First-principles data

With r²SCAN, we obtain for MnFeO3 (P1) a net magnetization of 0.30 μB/atom. With r²SCAN, we obtain for ZnAl3ZrN5 (P3m1) a volume of 11.4 A^3/atom. As measured, Na2UF6 (α, cubic fluorite, Fm-3m) has a density of 5.08 g/cm³ (X-ray diffraction). With r2SCAN+U, we obtain for Na2UF6 (P-31m) a mass density of 4.84 g/cm³ and a decomposition energy (negative if stable) of 50 meV atom⁻¹. Calculations on Cs4Zr3Br12 (R-3m) with r2SCAN+rVV10 yield a largest atomic magnetic moment of 0.52 μB, a saturation magnetic polarisation J_s of 0.00 T and a magnetic energy difference ΔE = E_other − E_FM (lowest-energy other order) of -31.5 meV per magnetic atom. Calculations on Na4Mo5O16 (I4/mmm) with r²SCAN (remark: the magnetic order is undecided) yield a net magnetization of 0.03 μB/atom. With r²SCAN, we obtain for Cd3Sb5O14 (P1) a ΔH_f of -1.46 eV per atom. With GGA-PBE, we obtain for Ti3Ta5Ru8 (Pm-3m) a net magnetization of 0.00 μB/atom. Calculations on Cs6RbPdTe2 (P-1) with GGA-PBE yield a net magnetization of 0.00 μB/atom. Experimentally, Ge (Fd-3m) has a density of 5.3 g/cm³ (grey-white form). Experimentally, Ge (diamond, Fd-3m) has a cohesive energy of 3.88 eV per atom (0 K). With r²SCAN, we obtain for Ge (P-6m2) (spin polarisation off) a mass density of 5.25 g/cm³, an E_coh of 3.72 eV per atom and a density of states at the Fermi level of 0.134 per eV per atom. Calculations on K5ZnAs2Br (P3m1) with r²SCAN yield a net magnetization of 0.00 μB/atom. When K2S2O6 (P321) is measured, the volume is 17.40 Å³/atom (diffraction). With GGA-PBE, we obtain for K2S2O6 (P6_3mc) a volume of 18.2 A^3/atom. With r²SCAN, we obtain for W6Co6As (R-3m) a ΔH_f of 0.04 eV per atom. Calculations on Si2O3(SO4) (C2) with DD-r2SCANH yield a calculated band gap of 10.84 eV. With r2SCANh, we obtain for Ca2YNbO6 (P21) a net magnetization of 0.00 μB/atom. Calculations on CoZn2As (P4_2/mnm) with r²SCAN yield a mass density of 7.09 g/cm³, a decomposition energy (negative if stable) of 146 meV atom⁻¹, an E_coh of 2.64 eV per atom and a density of states at the Fermi level of 0.28 per eV per atom. As measured, SnSe (Pnma) has a smallest direct gap of 1.05 eV (orthorhombic layered Pmcn, 300 K, polarised white-light reflection/transmission). Calculations on SnSe (Pnma) with HSE yield a calculated direct gap E_g^dir of 0.64 eV.